DFT results

At the HSE06 level, intermetallic HfRh2Co in No. 123 shows a formation energy of -0.86 eV atom⁻¹.
At the PBEsol level, Sc2BiO2 (scandium bismuth oxide) in No. 139 shows a formation energy of -2.64 eV atom⁻¹.
According to BEEF-vdW, Mg2Zn3S2Se3 in No. 160 has a formation energy of -1.01 eV atom⁻¹.
According to r2SCAN, intermetallic WRuCu2 in No. 119 has a formation energy of 0.18 eV atom⁻¹.
According to LDA, Sn2TiSe4S2 in No. 12 (remark: doubtful: it includes the strain energy of another functional's geometry) has a formation energy of -0.62 eV atom⁻¹.
According to MACE-MPA-0 (machine-learned potential), intermetallic TaMo8 in No. 139 has a formation energy of -0.06 eV atom⁻¹.
At the optB88-vdW level, Bi2AsN in P4/mmm shows a formation energy of 0.65 eV atom⁻¹.
According to PET-MAD-S 1.6 (machine-learned potential), RbKAuAs (rubidium potassium gold arsenide) in No. 40 has a formation energy of -0.61 eV atom⁻¹.
At the HSE06 level, intermetallic Ta5W in No. 164 shows a formation energy of -0.04 eV atom⁻¹.
At the r2SCAN+SOC level, intermetallic PdIn2 in No. 140 shows a formation energy of -0.44 eV atom⁻¹.
According to HSE06, ordered ZrTe0.5Se0.5 in No. 74 has a formation energy of -1.19 eV atom⁻¹.
At the LDA level, Na2ZnSiS4 in No. 82 (remark: doubtful: it includes the strain energy of another functional's geometry) shows a formation energy of -1.04 eV atom⁻¹.
According to MS2, InGa2P2Sb in No. 44 has a formation energy of -0.19 eV atom⁻¹.
At the SOGGA level, intermetallic SrRuIrGa2 in No. 119 shows a formation energy of -0.32 eV atom⁻¹.
At the PBEsol level, antifluorite Mg2Si shows a formation energy of -0.16 eV atom⁻¹. Experimentally, Mg2Si (Fm-3m) has a formation enthalpy of -0.23 eV/atom.
According to r2SCAN+SOC, LaPtGe3 in I4mm has a formation energy of -0.79 eV atom⁻¹.
At the MACE-MPA-0 (machine-learned potential) level, Ag4SnSb in P4mm shows a formation energy of 0.01 eV atom⁻¹.
At the LDA level, Ti6In2CN in No. 225 shows a formation energy of -0.88 eV atom⁻¹.
According to MS-PBEl, NaAgO2 in C2/m has a formation energy of -0.69 eV atom⁻¹.
According to PBEsol+D3(BJ), ordered Cs1.5Rb0.5Se in No. 115 has a formation energy of -1.13 eV atom⁻¹.
According to MS1, ordered Sc0.5Al0.5N in No. 12 has a formation energy of -1.55 eV atom⁻¹.
According to MACE-MPA-0 (machine-learned potential), intermetallic Fe2Mn5CoAl4 in No. 107 has a formation energy of -0.21 eV atom⁻¹.
At the PBEsol level, intermetallic CaAgIn2 in No. 160 shows a formation energy of -0.29 eV atom⁻¹.
According to SCAN, BaPbGe2O6 in No. 225 has a formation energy of -1.95 eV atom⁻¹.
At the r2SCAN+D3(BJ) level, Hf2SiGeO8 in No. 21 (remark: doubtful: it includes the strain energy of another functional's geometry) shows a formation energy of -2.93 eV atom⁻¹.
At the rSCAN level, Ga3AlPAs3 in No. 38 (remark: doubtful: it includes the strain energy of another functional's geometry) shows a formation energy of -0.51 eV atom⁻¹.
According to r2SCAN+D3(BJ), ZrPtS2Se2 in No. 156 has a formation energy of -1.09 eV atom⁻¹.
At the SevenNet-0 (machine-learned potential) level, intermetallic MgCd3In2Bi2 in No. 69 (remark: doubtful: it relaxed to a cell whose proportions differ from the given one's by over 8%) shows a formation energy of 0.00 eV atom⁻¹.
According to r2SCAN, intermetallic SrAg2In in No. 216 has a formation energy of -0.12 eV atom⁻¹.
At the r2SCAN level, intermetallic LaPdGaZn in No. 160 shows a formation energy of -0.65 eV atom⁻¹.
At the HSE06 level, LuAg2 in I4/mmm shows a formation energy of -0.33 eV atom⁻¹.
According to PBEsol, intermetallic NbAgRu in No. 194 has a formation energy of 0.38 eV atom⁻¹.